DFT results

crystal & symmetry & method & V/N [Å³ per atom] & experimental value \\
\hline
CoMnLaSi$_2$ & P4/nmm & DFT (r2SCAN) & 17.3 & - \\
Co8O3(PO4)4Cl & P1 & r2SCAN+U & 11.9 & - \\
U$_4$Li$_3$KO$_{12}$ & Im$\bar{3}$ & r2SCAN+U & 13.4 & - \\
BaRa$_2$I$_6$ & P$\bar{3}$m1 & r2SCAN+rVV10 & 48.7 & - \\
SnMn$_2$O$_6$ & P4$_2$/mnm & DFT (PBE) & 10.4 & - \\
HgKRbTe$_2$ & I$\bar{4}$m2 & HSEsol & 37.1 & - \\
KReO4 & I-42m & DFT (r2SCAN) & 18.9 & KReO4 (I41): volume 16.84 Å³/atom (diffraction) \\
Zn$_{36}$Nd$_6$Ba$_{11}$Na & Imm2 & DFT (r2SCAN) & 24.9 & - \\
RbB$_2$F$_7$ & C2 & DFT (r2SCAN) & 14.4 & - \\
PbGeF$_8$ & Cmmm & DFT (r2SCAN) & 13.0 & - \\
VNiTe$_2$ & Pmna & r2SCAN+rVV10 & 21.9 & - \\
AlOs$_5$Ta$_2$B$_2$ & P4/mbm & DFT (PBE) & 13.2 & - \\
LuAuTe2 & P-42_1m, no. 113 & r2SCAN+rVV10 & 27.3 & - \\
V$_2$F$_9$ & P1 & r2SCANh & 12.9 & - \\
Y2Ni3Ge3Si2 & C2 & DFT (r2SCAN) & 15.8 & - \\
Mn$_5$Ba$_3$O$_8$ & P$\bar{4}$ & r2SCAN+U & 16.5 & - \\